- Ba1 F4 Mn1 [#36]: r²SCAN+U, Reuss's bound at 300 K bulk modulus 52 GPa
- cyanospinel K2Hg(CN)4: revTPSS bulk modulus 14 GPa
- Ti3AlC2 MAX phase: OFR2 bulk modulus 168 GPa [measured: bulk modulus = 165 GPa (295 K)]
- AlB2-type TiB2: vdW-DF2 bulk modulus 232 GPa [measured: bulk modulus = 260 GPa (powder, high-pressure X-ray diffraction)]
- rock-salt TaC [#225]: r²SCAN+rVV10 bulk modulus 346 GPa [measured: bulk modulus = 330 GPa (298 K, isothermal)]
- monoclinic CsH2PO4 [#11]: r²SCAN+D4, Reuss's bound, as under hydrostatic pressure bulk modulus 23 GPa
- rock-salt BaSe: r²SCAN+rVV10, Reuss's bound at 300 K bulk modulus 39 GPa [measured: bulk modulus = 36 GPa (NaCl type, mean cation polyhedral modulus, equals crystal's by symmetry)]
- As2 Cu1 O4 [#135]: B3LYP bulk modulus 16 GPa
- CsCl-type TlBr [Pm-3m]: r²SCAN+rVV10 bulk modulus 28 GPa [measured: bulk modulus = 22.5 GPa]
- fcc Pt: PET-OMat, Reuss's bound at 300 K, on a structure that the potential relaxed and DFT didn't bulk modulus 225 GPa [measured: bulk modulus = 275.3 GPa]
- CsMnBr3 [P63/mmc]: PBE bulk modulus 11 GPa
- corundum-type Ti2O3 [R-3c]: HSE06+D3 bulk modulus 213 GPa [measured: bulk modulus = 206 GPa (powder, synchrotron X-ray diffraction in a diamond anvil cell)]
- C49 ZrSi2: BLYP bulk modulus 108 GPa
- inverse spinel MgFe2O4 [#74]: r²SCAN0 bulk modulus 199 GPa [measured: MgFe2O4 (spinel, Fd-3m): bulk modulus = 170.5 GPa (300 K, powder XRD equation of state)]
- antifluorite Be2C: BEEF-vdW bulk modulus 209 GPa
- C1 Re2 [#194]: HSE06+D3 bulk modulus 476 GPa [measured: bulk modulus = 375 GPa (single crystal, single-crystal XRD under compression)]
- calcite CaCO3 [R-3c], on the r2SCAN structure: AFQMC, under hydrostatic pressure (remark: in a supercell of 10 atoms, carried to the infinite crystal by the RPA) bulk modulus 74 GPa [measured: bulk modulus = 73.3 GPa (calcite, 298 K)]
- 2H-SnS2 [P-3m1]: revPBE+D3, under hydrostatic pressure bulk modulus 36 GPa [measured: bulk modulus = 27.9 GPa]
- eulytite (Bi4Si3O12): BLYP bulk modulus 46 GPa
- Cu2 Y1 [#74]: r²SCAN+D3 bulk modulus 93 GPa
- Nb2SnC MAX phase: r2SCAN bulk modulus 171 GPa [measured: bulk modulus = 180 GPa (211 MAX phase, hexagonal, powder, 300 K, high-pressure synchrotron XRD in DAC)]
- MnB4 [P21/c]: B3LYP bulk modulus 268 GPa [measured: bulk modulus = 254 GPa (monoclinic, Peierls-distorted, synchrotron powder X-ray diffraction in diamond anvil cell)]
- BaV2O6·H2O [#19]: PBE, Reuss's bound, as under hydrostatic pressure bulk modulus 20 GPa
- α-Ti [P63/mmc]: PBEsol, Reuss's bound at 300 K, on the crystal relaxed again in that bulk modulus 116 GPa [measured: bulk modulus = 105 GPa (polycrystal, 298 K)]